formula & space group & case & method & remark & volume [Å³ per atom] & measured \\
\hline
Hf2Si2TeSe & P4mm & - & DFT (PBEsol) & - & 19 & - \\
MgSnBr6 & R-3 & -1.5% biaxial strain in the (0001) plane & r2SCAN+D3(BJ) & - & 28 & - \\
tetragonal Tl$_2$CuSbS$_4$ & I-42m & - & WC & - & 27 & - \\
tetragonal Hf$_3$Pd$_2$ & I4/mmm & - & MACE-MPA-0 (machine-learned potential) & - & 19 & - \\
monoclinic In$_2$Al$_3$N$_4$Sb & Cm & - & MACE-MPA-0 (machine-learned potential) & doubtful: it relaxed to a cell whose proportions differ from the given one's by over 8% & 16 & - \\
cubic ordered ZnS$_{0.25}$Se$_{0.75}$ & P-43m & - & PET-MAD-S 1.6+D3(BJ) (machine-learned potential) & - & 22 & - \\
HfO2 & P42/nmc & +1.5% uniaxial strain along [001] & HSE06 hybrid DFT & - & 11 & unstrained HfO2 (P21/c): volume 11.53 Å³/atom (diffraction) \\
CaAlInO4 & P21/m & - & MACE-MPA-0 (machine-learned potential) & - & 13 & - \\
tetragonal Sc$_3$CoIn$_2$ & P4/mmm & ε$_{biax}$ = +2.4% in the (110) plane & DFT (PBEsol) & - & 20 & - \\
CoAsS & Pca21 & - & MS1 & - & 14 & volume 14.49 Å³/atom (diffraction) \\
CdI2-type germanium diiodide & - & ε$_{biax}$ = +1.5% in the (0001) plane & rVV10 & - & 37 & unstrained GeI2 (P-6m2): volume 32.94 Å³/atom (diffraction) \\
orthorhombic Ti$_4$RhCu & Cmmm & - & HSE06 hybrid DFT & - & 15 & - \\
LiCu3 & Pm-3m & - & DFT (PBEsol) & - & 11 & - \\
tetragonal Y$_3$Ag & P4/mmm & - & r2SCAN meta-GGA & - & 29 & - \\
monoclinic Pb$_3$CdSe$_4$ & C2/m & - & GFN1-xTB (tight binding) & - & 26 & - \\
orthorhombic SrPdPt$_2$O$_6$ & Cmmm & ε$_{biax}$ = +1.5% in the (100) plane & SevenNet-0 (machine-learned potential) & - & 13 & - \\